Calculated properties

Q: What does LDA+SOC give for ordered InAs0.5Sb0.5 (No. 25)?
A: The computed E_g is 0.00 eV.
Experiment gives InAs0.5Sb0.5 (alloy, zinc blende, F-43m) a band gap of 0.11 eV (film, 5 K, magneto-infrared transmission).

Task: estimate the PBE0@PBE result for ordered Na0.5Li0.5NbO3 (No. 146).
Answer: computed E_g 5.76 eV

Q: What does PBE give for TlNaNiF4 (No. 107)?
A: The computed E_g is 0.83 eV.

Q: What does HSE06 give for a sheet of TiSeTe?
A: The computed E_g is 0.97 eV.

Task: estimate the HSE06@PBE result for a sheet of BiSbSeTe2 (-3% uniaxial strain along the shortest lattice vector).
Answer: computed E_g 1.12 eV

Task: estimate the PBE result for Pb6S5Se (No. 164) ((0001)-plane biaxial strain: +2.4%).
Answer: computed E_g 0.29 eV

Task: estimate the PBE+D3 result for ordered GaTe0.25Se0.75 (No. 156).
Answer: computed E_g 0.45 eV

Q: What does r²SCAN give for Mn2FeNi (P4mm) (+4.5% uniaxial strain along [100])?
A: The computed E_g is 0.00 eV.

Task: estimate the r²SCAN result for MoVS2Se2 (P-6m2) (+1.5% biaxial strain in the (0001) plane).
Answer: computed E_g 0.00 eV

Q: What does HSE06@PBE give for ordered InGa0.5Al0.5O3 (No. 8) (uniaxial strain ε = +2.4% along [100])?
A: The computed E_g is 2.83 eV.

Task: estimate the HSE06@PBE result for yttrium niobate (YNbO4) (No. 14).
Answer: computed E_g 4.12 eV
When YNbO4 (C2/c) is measured, the optical gap is 4.4 eV (at an unstated temperature, from Tauc plots of transmittance, on a single crystal).

Task: estimate the mBJ result for ordered Hg0.5Zn0.5S (No. 156).
Answer: computed E_g 1.59 eV

Task: estimate the rVV10 result for GaB2N3 (No. 155).
Answer: computed E_g 0.42 eV

Task: estimate the HSE06 result for Li2HfWO6 (P4/m).
Answer: computed E_g 3.50 eV

Task: estimate the PBE+D3(BJ) result for lithium hydroxide (LiOH) (No. 129).
Answer: computed E_g 4.37 eV

Q: What does PBE+D3 give for rock salt cesium bromide?
A: The computed E_g is 4.15 eV.
Experimentally, CsBr (Pm-3m) has a band gap of 7.3 eV.

Q: What does GFN1-xTB (tight binding) give for 24R-silicon carbide ((10-10)-plane biaxial strain: +0.8%)?
A: The computed E_g is 2.06 eV.
In the lab, unstrained SiC (24R, R3m) shows a band gap of 2.73 eV (8 K, exciton energy gap).

Q: What does HSE06 give for WSeTe (No. 186) ((0001)-plane biaxial strain: -0.75%)?
A: The computed E_g is 1.12 eV.

Task: estimate the PBE+D4 result for In2AlP2As (P3m1).
Answer: computed E_g 0.98 eV

Q: What does PBE0 give for AgSbCl4 (C2/m)?
A: The computed E_g is 3.59 eV.

Q: What does PBE+D3(BJ) give for AuInAsBr (No. 156)?
A: The computed E_g is 0.00 eV.

Q: What does r²SCAN give for TaVRu2 (No. 123) ((001)-plane biaxial strain: -2.25%)?
A: The computed E_g is 0.00 eV.

Task: estimate the LDA result for Y5Sb3 (No. 193).
Answer: computed E_g 0.00 eV

Q: What does PBE+D3 give for ordered Cs0.25K0.75Cl (No. 221) ((001)-plane biaxial strain: +1.6%) (remark: doubtful)?
A: The computed E_g is 4.72 eV.